{"formula": "monoclinic InAlGaB2N5", "sg": "Cm", "xc": "r2SCAN+D3(BJ)", "computed band gap [eV]": 2.32}
{"formula": "tetragonal Ti2N2O", "sg": "I4/mmm", "xc": "HSE", "computed band gap [eV]": 1.74}
{"formula": "wurtzite BeS", "xc": "HSE03", "computed band gap [eV]": 4.39, "experimental value": "BeS (F-43m): band gap 5.5 eV"}
{"formula": "tetragonal VTaSi2Sb2", "sg": "P4mm", "xc": "BEEF-vdW", "computed band gap [eV]": 0.00}
{"formula": "trigonal GaBP2", "sg": "P3m1", "xc": "M06-SX", "computed band gap [eV]": 1.08}
{"formula": "hexagonal diamond Si", "sg": "P6_3/mmc", "case": "+1% isotropic strain within the (11-20) plane", "xc": "DFT-LDA", "computed band gap [eV]": 0.21, "experimental value": "unstrained Si (4-layer polytype, P63/mmc): band gap 1.2 eV (optical transmission)"}
{"formula": "trigonal GaAl2Sc3N6", "sg": "P3m1", "xc": "HSE", "computed band gap [eV]": 3.96}
{"formula": "orthorhombic VTi3CN3", "sg": "Pmm2", "xc": "HSE", "computed band gap [eV]": 0.00}